We ran r²SCAN on Si2GeSn (Pmm2, #25) (+4.5% equibiaxial strain in (001), other strain components zero) (remark: doubtful: the gap is so narrow that the bands may be crossed or inverted) and found that its calculated smallest valence-to-conduction band gap at the same k-point is 0.330 eV. When WFeNi6 (P4/mmm, #123) (at 10 GPa) is calculated with LDA, the net magnetization is 0.55 μ_B/atom. When C6H6N2O5 (P21/c) (at 2 GPa) is calculated with CHGNet 0.3.0+D3(BJ) (machine-learned potential), the average volume per atom is 8.6 A^3/atom. Experiment gives C6H6N2O5 (P21/c) at ambient pressure a volume of 10.14 Å³/atom (150 K, diffraction). We ran HSE on HfTi2V2N5 (R3m, #160) and found that its calculated electronic band gap is 0.00 eV. We ran GGA-PBEsol on K2UF6 (potassium hexafluorouranate(IV)) (P-62m, #189) and found that its θD^el is 272.3 K. When Sc2GaAlN4 (P4mm, #99) is calculated with PET-OMat-S (machine-learned potential), the heat of formation is -1.25 eV atom⁻¹. When TaNi7 (C2/m, #12) is calculated with r²SCAN, the net magnetization is 0.26 μ_B/atom. When C2H14F4O5TeZr (P-1, #2) is calculated with SevenNet-0+D3(BJ) (machine-learned potential) (remark: without LO-TO splitting), the highest phonon wavenumber at q = 0 (without LO–TO splitting) is 3501 cm-1. When CaNiO2 (P4/mmm, #123) (at 4 GPa) is calculated with HSE (remark: doubtful), the calculated electronic band gap is 1.57 eV. We ran GGA-PBEsol on RhCd3Cu4 (I4/mmm, #139) (remark: doubtful) and found that its average volume per atom is 14.6 A^3/atom. We ran rev-vdW-DF2 on Ti4S2Se5Te (P3m1, #156) and found that its average volume per atom is 21.5 A^3/atom. When C12H12N2Te2 (P-1) (at 1 GPa) is calculated with HSE06+D3(BJ) (remark: doubtful: the cell isn't fully relaxed), the average volume per atom is 10.4 A^3/atom. Experimentally, C12H12N2Te2 (P-1) at ambient pressure has a volume of 11.63 Å³/atom (93 K, diffraction). When IrMn3Ag2 (Pm, #6) is calculated with r²SCAN, the net magnetization is 0.66 μ_B/atom. When CsRbMg2SbP (P-3m1, #164) is calculated with PET-OMat-S (machine-learned potential), the G_Hill is 14.18 GPa, the Hill-averaged Young's modulus is 35.01 GPa, the elastic stiffness constant C11 is 60.47 GPa, the elastic stiffness constant C12 is 23.86 GPa, the elastic stiffness constant C13 is 6.01 GPa and the elastic stiffness constant C33 is 27.53 GPa. When Ni2CuAuSe8 (C2/m, #12) is calculated with PBEsol+DMFT, the maximum dynamically screened moment of a d shell in the paramagnetic state is 0.161 μB, the largest instantaneous d-shell magnetic moment is 1.094 μB and the mass enhancement m*/m is 1.170. We ran LDA on Ti2MnAu2CoAl2 (P-4m2, #115) (remark: doubtful: it includes the strain energy of another functional's geometry) and found that its heat of formation is -0.39 eV atom⁻¹.